{"formula": "Ba₂BiFeS₅", "sg": "No. 62", "xc": "r2SCANh", "theoretical minimum vertical gap between the valence and conduction bands [eV]": 2.21, "theoretical band gap in the presence of spin-orbit coupling [eV]": 2.10, "theoretical density [g/cm^3]": 4.75, "measured": "band gap = 1.28 eV (orthorhombic Pnma, powder, UV-vis-NIR absorption)"}
{"formula": "Ge₅As₂Te₈", "sg": "No. 5", "xc": "r2SCAN+rVV10", "heat of formation [eV per atom]": 0.0}
{"formula": "Pr₁₅SbI₁₆O₈₀", "sg": "No. 5", "xc": "r²SCAN", "electronic contribution to the dielectric constant from r2SCAN": 3.96}
{"formula": "Hf₁₂O₂₃", "sg": "No. 25", "case": "NM calculation", "xc": "r²SCAN", "theoretical band gap [eV]": 1.4}
{"formula": "ordered Mg₀.₁₂₅Zn₀.₈₇₅O", "sg": "No. 8", "xc": "HSE", "theoretical band gap [eV]": 2.8}
{"formula": "NaCaSc3Te6", "sg": "C2", "case": "(001) surface", "xc": "r2SCAN+rVV10", "valence band maximum below the vacuum level [eV]": 2.8}
{"formula": "Ag₂HgI₂", "sg": "No. 166", "xc": "G0W0 with spin-orbit coupling", "theoretical band gap [eV]": 2.4}
{"formula": "Sc₆Ga₂N", "sg": "No. 225", "xc": "r²SCAN", "cell volume per atom [Å³ per atom]": 19}